Simulation summary

According to HSE06@PBE, matlockite (PbFCl) (space group P4/nmm) (-2% biaxial strain in the (100) plane) has a computed energy gap of 4.44 eV. When unstrained PbFCl (P4/nmm) is measured, the band gap is 5.2 eV (single crystal, reflection spectroscopy).
At the HSE06@PBE level, trigonal GeSb4Te7 (-1% biaxial strain in the (0001) plane) (remark: doubtful: the step to a band edge, which was taken from another method's bands, may not hold here) shows a computed energy gap of 0.29 eV. When GeSb4Te7 (amorphous) is measured, the optical gap is 0.5 eV (film, optical transmission).
According to PBEsol+D3(BJ), ordered CdTe0.5Se0.5 (space group P-4m2) has a computed energy gap of 0.60 eV.
At the HSE06 hybrid DFT level, ordered In0.8Al0.2P0.8As0.2 (space group Imm2) shows a computed energy gap of 1.34 eV.
At the HSE06@PBE level, TaYO4 (space group P-4m2) shows a computed energy gap of 4.40 eV. Experimentally, TaYO4 (phase not stated) has an optical gap of 5.2 eV (luminescence excitation spectrum).
At the DFT (PBEsol) level, TaCo3Li2O8 (space group R-3m) (+2% uniaxial strain along [0001]) (remark: doubtful) shows a computed energy gap of 0.78 eV.
At the vdW-DF-cx level, hexagonal close-packed Pd (at 6 GPa) shows a computed energy gap of 0.00 eV. As measured, Pd (Fm-3m) at ambient pressure has a band gap of 0 eV (a metal, no gap).
At the DFT-LDA level, ordered In0.5Al1.5O3 (space group Cm) (on the lattice of GaAl3O6) shows a computed energy gap of 2.80 eV.
At the DFT (PBEsol) level, Ti4AlSiC2 (space group Pm) (at 15 GPa) shows a computed energy gap of 0.00 eV.
According to r2SCAN meta-GGA, hexagonal Co2Ge (at 5 GPa) has a computed energy gap of 0.00 eV. As measured, Co2Ge (hexagonal, P63/mmc) at ambient pressure has a band gap of 0 eV (metallic, no gap).
According to HSE06 hybrid DFT, NbTaO5 (space group Pm) (+2.4% biaxial strain in the (001) plane, other dimensions held) has a computed energy gap of 2.72 eV.
At the rev-vdW-DF2 level, ordered BaZr0.5Ti0.5O3 (space group P4/mmm) shows a computed energy gap of 2.15 eV. As measured, BaZr0.5Ti0.5O3 (alloy, Pm-3m) has a band gap of 3.3 eV (diffuse reflectance).
At the DFT (PBEsol) level, W2Ta (space group Fmmm) (+1.5% uniaxial strain along [010]) shows a computed energy gap of 0.00 eV.
At the HSE06@PBE level, ZrGeO4 (space group P321) (at 0.5 GPa) shows a computed energy gap of 5.84 eV.
According to mBJ, Sc3YLu2O9 (space group P3m1) has a computed energy gap of 4.48 eV.
At the DFT (PBE) level, AlGa2ScO6 (space group R3) (-1.2% uniaxial strain along [0001]) shows a computed energy gap of 4.20 eV.
At the GW (G0W0 from PBE) level, InBN2 (space group P3m1) shows a computed energy gap of 1.52 eV.
According to TASK, B1 SrS (at 3 GPa) has a computed energy gap of 3.90 eV. When SrS (rock salt, Fm-3m) at ambient pressure is measured, the band gap is 4.3 eV (indirect).
According to DFT (PBEsol), NbTiPb2O6 (space group P4/mmm) (+4.5% shear strain between [100] and [001]) has a computed energy gap of 0.00 eV.
According to RPBE, Li2AuGe (space group F-43m) (+0.8% uniaxial strain along [001]) has a computed energy gap of 0.00 eV.
According to DFT-LDA, a sheet of WNbS3Se (-1.5% uniaxial strain in its plane, at right angles to a shortest lattice vector) has a computed energy gap of 0.00 eV.
At the DFT-LDA level, Cs2SnCdCl6 (space group P4/mmm) (at 8 GPa) shows a computed energy gap of 0.00 eV.
According to HSE06 hybrid DFT, TiSnBa2O6 (space group P4/mmm) (started as Pmmm) has a computed energy gap of 3.16 eV.
At the GFN1-xTB (tight binding) level, CSi3 (space group P3m1) (+1% biaxial strain in the (0001) plane, other dimensions held) shows a computed energy gap of 0.00 eV.
According to r2SCAN meta-GGA, ordered Ge0.75Si0.25 (space group P3m1) (+1.5% biaxial strain in the (0001) plane) has a computed energy gap of 0.26 eV.
At the DFT-LDA level, ordered In0.5Al0.5P0.5As0.5 (space group Pm) (on the lattice of InAlPSb) shows a computed energy gap of 0.36 eV.
According to DFT (PBE), NiPtGe2 (space group Pmc2_1) (-0.5% uniaxial strain along [100]) has a computed energy gap of 0.00 eV.
At the DFT (PBE) level, NbBiCs4Cl12 (space group P-3m1) shows a computed energy gap of 0.85 eV.
At the PBE0@PBE level, Sn3GeO8 (space group Pmmm) (+0.75% shear strain between [001] and [010]) shows a computed energy gap of 2.86 eV.
According to DFT-LDA, ordered Sn0.5Ge0.4Si0.1 (space group Cm) (+3% uniaxial strain along [010]) has a computed energy gap of 0.00 eV.
At the DFT (PBEsol) level, TiTaSi2 (space group Cmmm) shows a computed energy gap of 0.00 eV.
At the HSE06 hybrid DFT level, ordered Ge0.5Sn0.5S1.5Se0.5 (space group P3m1) (on the lattice of ZrSnS3Se) shows a computed energy gap of 0.84 eV.